Simulation summary

formula & symmetry & case & theory & remark & enthalpy of formation [eV atom⁻¹] & observed \\
\hline
Ta2WMo2S10 & Cm & atomically thin sheet, 1 layer & HSE06+D3(BJ) & doubtful: it includes the strain energy of another functional's geometry & -0.98 & - \\
Y3AgPd8Bi4 & I4/mmm & - & MS0 & doubtful: it includes the strain energy of another functional's geometry & -0.53 & - \\
Hf4Ta4MnRu7 & P-43m & - & DFT-r2SCAN & - & -0.55 & - \\
IrGaGe2 & Cmcm & - & DFT-r2SCAN & - & -0.19 & - \\
HfTi2Si2 & P4/mbm & - & DFT-r2SCAN & - & -0.79 & - \\
KNbO3 & R-3 & - & AM05 & doubtful: it includes the strain energy of another functional's geometry & -2.57 & KNbO3 (orthorhombic perovskite, Amm2): formation enthalpy = -1336 kJ/mol (powder, 298 K, oxide melt solution calorimetry with thermochemical cycle) \\
HfZrAg & P4/nmm & - & DFT-HSE06 & doubtful: it includes the strain energy of another functional's geometry & -0.01 & - \\
ScNi3Ga2 & P63/mmc & - & DFT-HSE06 & doubtful: it includes the strain energy of another functional's geometry & -0.60 & - \\
Sc4AuSe3 & P2/c & - & DFT-r2SCAN & - & -1.57 & - \\
CoPdNi2 & R3m & - & DFT-HSE06 & doubtful: it includes the strain energy of another functional's geometry & -0.02 & - \\
MgPSe3 & - & atomically thin sheet & SCAN+rVV10 & - & -0.66 & - \\
ZrO2 & C2/m & - & DFT-HSE06 & - & -3.50 & ZrO2 (phase not stated): formation enthalpy = -1101 kJ/mol, or -3.804 eV/atom (298 K) \\
PbCd3S4 & Cm & - & DFT-HSE06 & - & -0.65 & - \\
IrRh5Al8 & P2/m & - & DFT-r2SCAN & - & -0.97 & - \\
Mg2La3In & P4/mmm & - & MS1 & doubtful: it includes the strain energy of another functional's geometry & -0.28 & - \\
Nb2Ni3Al & P63/mmc & - & DFT-r2SCAN & - & -0.35 & - \\